[CHGNet 0.3.0 (machine-learned potential)] Pb3SnTe4 [C2/m, no. 12], (001) in-plane biaxial strain of -0.5%: strain energy E_s = 0.072 meV per atom, mean biaxial stress (tension positive) = -0.097 GPa
[r²SCAN+D3(BJ)-ATM] C8H10BrNO [P-1, no. 2] (remark: doubtful): harmonic mean of the directional hole effective masses = 5.962 m_0
[SevenNet-0 (machine-learned potential)] Ca2BiNbO6 [C2/m, no. 12], uniaxially strained by -1% along [010]: volume per atom = 14.3 Å^3/atom
[PET-MAD-S 1.6 (machine-learned potential)] TaAsP [P2/c, no. 13]: isotropic shear modulus μ (Hill approximation) = 88.59 GPa, E_VRH = 217.2 GPa, isotropic Poisson ratio (VRH) = 0.226, polycrystalline longitudinal elastic wave velocity v_l = 5.175 km s⁻¹, transverse elastic wave velocity in the polycrystal = 3.080 km s⁻¹, Θ_D (elastic) = 394.8 K
[r²SCAN] Hf5ZrAlAs2 [Amm2, no. 38]: volume per atom = 19.6 Å^3/atom
[HSE] B2 MnPd, (111) in-plane biaxial strain of -1% (remark: not the ground state): volume per atom = 15.4 Å^3/atom [expt.: unstrained MnPd (Pm-3m): volume = 15.63 Å³/atom (diffraction)]
[r²SCAN] Al4CO4 [Cmc21, no. 36], uniaxial ε_[100] = +1%, ε_⊥ = 0: calculated band gap E_g = 4.31 eV
[GGA-PBEsol] Mn4Pd4Pt5 [I4/m, no. 87]: DOS within ~0.4 eV of E_F = 0.908 states/eV per atom, spin polarisation near the Fermi level = 32.57 %, maximum local spin moment = 3.685 Bohr magnetons
[r²SCAN] Mg2Cu2Si3 [C2/m, no. 12]: density = 4.091 g/cm³, ⟨d_NN⟩ = 2.480 Å, lattice parameter along the a axis = 9.655 Å, length of lattice vector b = 3.899 Å, unit-cell edge length c = 6.374 Å, conventional unit cell angle β = 118.4 deg
[HSE] Sb3Se3O [P63/m, no. 176] (remark: doubtful: it includes the strain energy of another functional's geometry): formation enthalpy = -0.36 eV/atom
[HSE06+D3(BJ)] NbSn2Se2S4 [C2/m], +1.5% biaxial strain in the (001) plane: DOS within ~0.2 eV of E_F = 0.168 states/eV per atom, strain energy E_s = 3.268 meV per atom, mean biaxial stress (tension positive) = 1.468 GPa
[WC] ScTiHf2Pd12 [I4/mmm], -1.5% uniaxial strain along [100]: DOS within ~0.4 eV of E_F = 0.162 states/eV per atom
[HSE] Pb2GeSi [R3m]: calculated band gap E_g = 0.00 eV
[LDA] AgCuAl [Imma, no. 74], at the lattice parameters of PtCuAl: DOS within ~0.2 eV of E_F = 0.199 states/eV per atom
[HSE] RbNaZnO2 [C2/c, no. 15]: density = 4.289 g/cm³, ⟨d_NN⟩ = 2.249 Å, lattice parameter along the a axis = 6.796 Å, length of lattice vector b = 10.04 Å, unit-cell edge length c = 5.568 Å, conventional unit cell angle β = 123.0 deg
[r²SCAN] LiICl2 [P63/mmc, no. 194], P = 1 GPa: E_onset (α = 10 μm⁻¹) = 3.546 eV, optical reflectance for 589 nm light = 14.76 %, optical constant n at 589 nm = 2.247, optical extinction coefficient at a wavelength of 589 nm = 0.038, optical constant n at 193 nm = 1.546, optical extinction coefficient at a wavelength of 193 nm = 0.564
[rev-vdW-DF2] Zr4NiPd3Sn4 [Fmm2]: formation enthalpy = -0.39 eV/atom
[GGA-PBEsol] Ga2AlB2As5 [Cm], -1% biaxial strain in the (010) plane (remark: doubtful: the gap is so narrow that the bands may be inverted): m_e* = 0.36 m_0
[GGA-PBEsol] Pt4Co4Ga [I4/mmm, no. 139]: bulk modulus B = 226 GPa
[GGA-PBEsol] W4Te3Se5 [Cm, no. 8]: harmonic mean of the directional hole effective masses = 1.044 m_0
[r²SCAN] KLiCdSe2 [C2/m, no. 12]: formation enthalpy = -1.18 eV/atom
[HSE] K3Ag2AuAs2 [C2/m, no. 12], (001) in-plane biaxial strain of +1.2%: calculated band gap E_g = 1.62 eV
[r²SCAN+rVV10] BiFeO3 [P4mm], +2.4% uniaxial strain along [110]: lattice parameter along the a axis = 3.755 Å, unit-cell edge length c = 4.620 Å, density = 7.978 g/cm³, ⟨d_NN⟩ = 1.988 Å, shortest Fe–neighbor distance in the first coordination shell = 1.832 Å, longest Fe bond length in the first coordination shell = 1.980 Å [expt.: unstrained BiFeO3 (R3c): density = 8.38 g/cm³ (bulk)]
[rev-vdW-DF2] 2H-WSe2, applied [1-100]–[11-20] shear of +3.38%: E_onset (α = 10 μm⁻¹) = 1.814 eV, optical reflectance for 589 nm light = 44.33 %, optical constant n at 589 nm = 4.796, optical extinction coefficient at a wavelength of 589 nm = 0.929, optical constant n at 193 nm = 1.638, optical extinction coefficient at a wavelength of 193 nm = 2.348 [expt.: unstrained WSe2 (P63/mmc): refractive index = 4.5]